Simulation summary

Compound & Symmetry & Case & Functional & Remark & Result & measured \\
\hline
orthorhombic CsGeSe4Sm & P212121, No. 19 & - & DFT-PBE & - & E_f -1.2 eV atom⁻¹ & - \\
SmPO4 & P21/c & - & B3LYP & - & static k value 12 & static permittivity = 11.1 (ceramic, microwave frequency) \\
orthorhombic SbSeI (antimony selenide iodide) & Pnma, No. 62 & - & MS2 & - & volume per atom 33 Å^3/atom & volume = 31.15 Å³/atom (diffraction) \\
rock-salt strontium monoselenide & Fm-3m, No. 225 & - & DFT-r2SCAN & - & cell length a 6.276 Å & a = 6.23 Å (cF8) \\
tetragonal InPS4 & I-4, No. 82 & - & BEEF-vdW & - & volume per atom 26 Å^3/atom & volume = 23.87 Å³/atom (diffraction) \\
cadmium selenochromite spinel & - & using the r²SCAN-D3 relaxed structure & DFT-HSE06 & on the structure from r²SCAN+D3 & optical dielectric constant 8.74 & electronic permittivity = 11 (spinel, 295 K) \\
β-ferrous sulphate & - & - & vdW-DF-cx & - & volume per atom 12 Å^3/atom & volume = 11.81 Å³/atom (293 K, diffraction) \\
orpiment (diarsenic trisulfide) & P21/c, No. 14 & - & DFT-HSE06 & it relaxed far from the starting structure & computed minimum direct energy gap 3.22 eV & As2S3 (phase not stated): smallest direct gap = 2.9 eV (single crystal, optical absorption and reflectivity) \\
MnNi & P4/mmm & - & revTPSS & - & E_f -0.2 eV atom⁻¹ & - \\
trigonal Pb5Ge3O11 (PGO) & P3, No. 143 & - & vdW-DF3-opt2 & - & computed band-gap energy 2.3 eV & band gap = 3.2 eV (single crystal, approximate) \\
cubic Cu2Mg & Fd-3m, No. 227 & - & PET-OMATPES (a learned potential that was trained on r2SCAN), at its own relaxed structure and not DFT's & - & volume per atom 14 Å^3/atom & volume = 14.42 Å³/atom (diffraction) \\
rock-salt LaN & Fm-3m & - & BLYP & - & volume per atom 19 Å^3/atom & volume = 18.50 Å³/atom (diffraction) \\
B2 ScAl & Pm-3m & - & PBE+D3 & - & cell length a 3.331 Å & a = 3.45 Å (CsCl type, 298 K) \\
orthorhombic BaIn2La2S7 & Pbam, No. 55 & - & revPBE+D3 & - & cell length a 11.493 Å; b-axis length 12.264 Å; length of lattice vector c 4.045 Å & - \\
tetragonal CsAuBr3 perovskite & I4/mmm & - & revTPSS & - & E_f -0.9 eV atom⁻¹ & - \\
Mn3O4 & I41/amd & - & vdW-DF3-opt2 & - & bulk modulus B0 132 GPa & bulk modulus = 137.4 GPa \\